First-principles data

Mn$_3$TeO$_8$ [P2] was studied in HSE, where its net magnetic moment μ equals 0.92 μB per atom.

Within PBEsol+SOC, Dy$_2$CuGa [P4/mmm] (remark: not the ground state) is found to have a net magnetic moment μ of 2.31 μB per atom.

Ti3TaRu3Co [P4mm] was studied in GGA-PBEsol, where its net magnetic moment μ equals 0.18 μB per atom.

Li5RuO4 [C2/m] was studied in HSE, where its net magnetic moment μ equals 0.30 μB per atom.

Within HSE, HfZrCo4 [P-3m1] (remark: doubtful: the cell isn't fully relaxed) is found to have a net magnetic moment μ of 1.04 μB per atom.

Within HSE06+D3(BJ), C$_{10}$H$_8$Cl$_2$CuI$_2$N$_2$ [P$\bar{1}$] (uniaxially strained by +0.5% along [100]) is found to have a net magnetic moment μ of 0.04 μB per atom.

Within GGA-PBEsol, Rh$_2$Ni$_{12}$CuAg [Cmmm] is found to have a net magnetic moment μ of 0.55 μB per atom.

SrCo2NiF8 [P2/m] was studied in SOGGA (remark: not the ground state), where its net magnetic moment μ equals 0.67 μB per atom.

PtCo$_3$Ge$_2$ [P$\bar{6}$m2] was studied in PBEsol+SOC, where its net magnetic moment μ equals 0.30 μB per atom.

Co$_3$AlS$_4$ [I$\bar{4}$2m] was studied in GGA-PBEsol, where its net magnetic moment μ equals 0.15 μB per atom.

Within r²SCAN, hexagonal USi$_2$ (+2% (10$\bar{1}$0) biaxial strain) is found to have a net magnetic moment μ of 0.79 μB per atom.

Within r²SCAN, Mn$_7$InN$_2$ [P4/mmm] is found to have a net magnetic moment μ of 2.01 μB per atom.

LaGd$_2$SnO [P4/mmm] was studied in r²SCAN (remark: not the ground state), where its net magnetic moment μ equals 3.18 μB per atom.

Co$_7$Ag [P$\bar{6}$m2] was studied in SOGGA, where its net magnetic moment μ equals 1.43 μB per atom.

HfMn$_2$Al$_5$ [I4/mmm] was studied in MS-B86bl, where its net magnetic moment μ equals 0.00 μB per atom.

Co$_2$PdSiO$_4$ [Fmm2] (-3% (001) biaxial strain) was studied in mBEEF, where its net magnetic moment μ equals 0.75 μB per atom.

Within GGA-PBEsol, UFeS3 [Cmcm] (+0.8% uniaxial strain along [001]) is found to have a net magnetic moment μ of 0.40 μB per atom.

ScFeC$_2$ [Amm2] was studied in SOGGA11, where its net magnetic moment μ equals 0.23 μB per atom.

Within LDA (VWN), Fe$_6$SnGe [P4/mmm] is found to have a net magnetic moment μ of 1.61 μB per atom.

NpTe2 [P4/nmm] was studied in HISS, where its net magnetic moment μ equals 1.34 μB per atom.

Within r²SCAN, Ti$_3$Cu$_4$ [I4/mmm] (-2.4% [001] uniaxial strain, lateral dimensions fixed) is found to have a net magnetic moment μ of 0.07 μB per atom.

Fe$_2$Pt$_2$PdNi$_2$ [C2/m] (uniaxially strained by +1% along [001]) was studied in BEEF-vdW, where its net magnetic moment μ equals 1.16 μB per atom.

Mn$_4$Al$_4$Si$_3$Ge [I4mm] (FM spin arrangement) was studied in v2-sregTM, where its net magnetic moment μ equals 0.57 μB per atom.

Within GGA-PBEsol, CeCuHf$_2$N$_4$ [Cmcm] is found to have a net magnetic moment μ of 0.05 μB per atom.

UAu2Ge2 [I4/mmm] was studied in r²SCAN-L (remark: not the ground state), where its net magnetic moment μ equals 0.57 μB per atom.

CoNi$_2$Cu$_3$Al$_6$ [Pm] (+3% (001) biaxial strain) was studied in HSE, where its net magnetic moment μ equals 0.09 μB per atom.

FePdNi [I4mm] was studied in mBEEF, where its net magnetic moment μ equals 1.36 μB per atom.

CoNiCu$_3$ [Imm2] was studied in HSE, where its net magnetic moment μ equals 0.53 μB per atom.

Within GGA-PBEsol, spinel GeFe$_2$O$_4$ (-3% (111) biaxial strain, out-of-plane dimension fixed) is found to have a net magnetic moment μ of 1.14 μB per atom.

LiGaMn$_2$O$_6$ [R3] (↑↓↑↓ spin stacking of (0001) planes) was studied in WC, where its net magnetic moment μ equals 0.00 μB per atom.

Within optPBE-vdW, Co3Sn2 [P4/mmm] (on the lattice of Co3Ga2) (remark: doubtful) is found to have a net magnetic moment μ of 0.38 μB per atom.

Within LDA, L12 FePd$_3$ [Pm$\bar{3}$m] (pressurized to 7.5 GPa) is found to have a net magnetic moment μ of 1.05 μB per atom. Experimentally, FePd3 (Pm-3m) at ambient pressure has a saturation moment per atom of 1.09 μB (experimental moment per formula unit).